{"formula": "tetrataenite (FeNi)", "xc": "r²SCAN", "net magnetization [μB/atom]": 1.75, "experimental value": "FeNi (alloy, Fm-3m): saturation moment per atom 1.64 μB (magnetic induction)"}
{"formula": "Co2In2Cu", "sg": "R3m", "case": "on the lattice of Co2Ag2Cu", "xc": "vdW-DF2", "net magnetization [μB/atom]": 0.37}
{"formula": "Mn3Ni5", "sg": "Cmmm, orthorhombic", "xc": "GGA-PBEsol", "net magnetization [μB/atom]": 1.63}
{"formula": "USn", "sg": "R-3m, rhombohedral", "case": "uniaxial strain ∥ [0001]: +1.6%", "xc": "r²SCAN", "net magnetization [μB/atom]": 1.19}